{"formula": "Li3N2", "sg": "Immm, No. 71", "xc": "r2SCAN", "V/N [Å³/atom]": 8.1}
{"formula": "CaYInTe3", "sg": "P3m1", "xc": "r2SCAN", "V/N [Å³/atom]": 34.2}
{"formula": "CdTe2", "sg": "P-421m, No. 113", "xc": "r²SCAN+rVV10", "V/N [Å³/atom]": 33.2}
{"formula": "monoclinic yttrium oxide", "lab value": "Y2O3 (Ia-3): volume = 15.07 Å³/atom (298 K, diffraction)", "xc": "r2SCAN", "V/N [Å³/atom]": 13.8}
{"formula": "Cu4O8Ti3", "sg": "R32, No. 155", "xc": "r²SCAN+U", "V/N [Å³/atom]": 11.8}
{"formula": "Bi4CuNb6Te10", "sg": "I-43m, No. 217", "xc": "r²SCAN+rVV10", "V/N [Å³/atom]": 23.9}
{"formula": "HgO3Ta", "sg": "P-4c2, No. 116", "xc": "r2SCAN", "V/N [Å³/atom]": 15.1}
{"formula": "BPH4", "sg": "Pmmn", "xc": "r²SCAN+rVV10", "V/N [Å³/atom]": 10.0}
{"formula": "CuMnO6Pt2", "sg": "Cmmm, No. 65", "xc": "r²SCAN+U", "V/N [Å³/atom]": 11.1}
{"formula": "AlBi2Ga2InSb2", "sg": "Pmm2, No. 25", "xc": "r2SCAN", "V/N [Å³/atom]": 32.0}
{"formula": "HfOZr", "sg": "Cmmm, No. 65", "xc": "r²SCANh", "V/N [Å³/atom]": 15.7}
{"formula": "Li3O5Ti2", "sg": "C2/m, No. 12", "xc": "r²SCAN+U", "V/N [Å³/atom]": 8.8}
{"formula": "As4GeSi4", "sg": "Pa-3, No. 205", "xc": "r²SCANh", "V/N [Å³/atom]": 21.5}
{"formula": "BaCu2O4", "sg": "Cmmm, No. 65", "xc": "r2SCAN", "V/N [Å³/atom]": 15.7}
{"formula": "bismuth oxytelluride", "sg": "I4/mmm, No. 139", "xc": "r2SCAN", "V/N [Å³/atom]": 20.4}
{"formula": "Li2Sn2Te3", "sg": "R-3m, No. 166", "xc": "HSE06+D3", "V/N [Å³/atom]": 26.7}
{"formula": "CuCdAuSiTe4", "sg": "Pc", "xc": "HSE06+D3", "V/N [Å³/atom]": 27.9}
{"formula": "BeTe8Zn7", "sg": "F-43m, No. 216", "xc": "r²SCAN+rVV10", "V/N [Å³/atom]": 27.4}
{"formula": "Ge5Li3Mg", "sg": "Amm2, No. 38", "xc": "r2SCAN", "V/N [Å³/atom]": 16.8}
{"formula": "Ag2O3Pd", "sg": "R32, No. 155", "xc": "r2SCAN", "V/N [Å³/atom]": 13.4}
{"formula": "FeO2Zn", "sg": "P-4m2, No. 115", "xc": "r²SCAN+U", "V/N [Å³/atom]": 12.1}
{"formula": "CrI12Zr6", "sg": "R-3, No. 148", "xc": "r2SCAN", "V/N [Å³/atom]": 35.8}
{"formula": "Lu5O12Tm3", "sg": "R-3, No. 148", "xc": "HSE06", "V/N [Å³/atom]": 14.0}
{"formula": "Heusler Pd2ScSn", "sg": "Fm-3m, No. 225", "lab value": "volume = 17.19 Å³/atom (diffraction)", "xc": "r²SCAN+rVV10", "V/N [Å³/atom]": 17.3}